CsAgAlF6 in C2 by SOGGA -> ΔH_f -2.53 eV per atom
Mg2SiO4 in P-3m1 by r²SCAN+D3(BJ)-ATM -> calculated minimum direct band gap 5.625 eV [expt.: Mg2SiO4 (forsterite, Pnma): band gap = 8.7 eV (300 K, normal-incidence specular reflectance)]
ordered PbSi0.25Ge0.75 in P3m1, -0.75% biaxial strain parallel to (10-10) by DFT (r2SCAN) -> DOS within ~0.2 eV of E_F 0.131 states/eV per atom, strain energy per atom 0.928 meV per atom, average in-plane stress (tensile positive) -0.664 GPa
ordered AuIn0.5Al0.5SSe in C2 by hybrid DFT (HSE06) (remark: without LO-TO splitting) -> maximum zone-center phonon frequency (no LO-TO splitting) 466 cm^-1
VMnIrNi in Pmmm by MACE-MPA-0 (machine-learned potential) -> softest optical mode frequency at q = 0 (negative if unstable) 144.9 cm^-1
TiMoN2 in Pnnm by DFT (PBEsol) -> volume per atom 9.6 A^3/atom
Sr2MgIn3 in Cm by BEEF-vdW -> DOS within ~0.4 eV of E_F 0.454 states/eV per atom
W in Pm-3n by MACE-MPA-0 (machine-learned potential) -> softest optical mode frequency at q = 0 (negative if unstable) 71.06 cm^-1
Cd3Pt4Al in I4/mmm by PET-OMAD-S (machine-learned potential) -> volume per atom 16.1 A^3/atom
NaAuICl in R3m by DFT (r2SCAN) -> ΔH_f -0.98 eV per atom
TiCu2Ga in P4/mmm by RPA@r²SCAN -> ΔH_f -0.16 eV per atom
Pd5Zn in Cmmm by DFT-LDA -> ΔH_f -0.23 eV per atom
MoS3 in Imma, +1% biaxial strain parallel to (001) by CHGNet 0.3.0 (machine-learned potential) -> strain energy per atom 1.513 meV per atom, average in-plane stress (tensile positive) 1.404 GPa
InGa3TlSb5 in R3m by DFT (r2SCAN) -> ΔH_f -0.14 eV per atom
Sr2SiGeN4 in I-4 by TM -> ΔH_f -0.96 eV per atom
Ba2In2O5 in Ima2 by PET-MAD-S 1.6 (machine-learned potential) -> volume per atom 17.0 A^3/atom [expt.: volume = 16.97 Å³/atom (diffraction)]